How well do first-principles methods describe GdCu4In (F-43m)?

Lattice constant a: expt.: 7.233 Å (295 K, powder X-ray diffraction) | calculated: GGA-PBEsol 7.155 Å